First-principles data

## monoclinic tritin octafluoride (P2_1/c, #14)
CAM-B3LYP results
computed VBM–CBM gap: 7.44 eV

## 1T-TiTe2 (P-3m1), +1% uniaxial strain along [11-20]
HISS results
computed VBM–CBM gap: 0.00 eV
experimental value: unstrained TiTe2 (P-3m1): band gap 0 eV (metallic, no gap)

## CrCoPt2 (P4/mmm), +4.5% biaxial strain in the (001) plane
PBEsol+DMFT results
computed VBM–CBM gap: 0.00 eV

## orthorhombic stannous selenide (Pnma, #62)
SG4 results
computed VBM–CBM gap: 0.54 eV
experimental value: band gap 0.86 eV (orthorhombic Pnma layered, 300 K, earlier reports)

## rhombohedral Cs3K2AuBi2 (R-3m, #166), [0001], [11-20] shear strain component = +5.4%
HSE06 hybrid DFT results
computed VBM–CBM gap: 0.97 eV

## TiAl3-type Pd3In (I4/mmm), +3% uniaxial strain along [100]
r2SCAN meta-GGA results
computed VBM–CBM gap: 0.00 eV

## tetragonal ZrTiZnGa (I-4m2, #119), (001) in-plane biaxial strain of -1.2%
r2SCAN meta-GGA results
computed VBM–CBM gap: 0.00 eV

## orthorhombic HgSnSeTe (Amm2, #38), using the PbSnSeTe cell parameters
HSE06 hybrid DFT results
computed VBM–CBM gap: 0.00 eV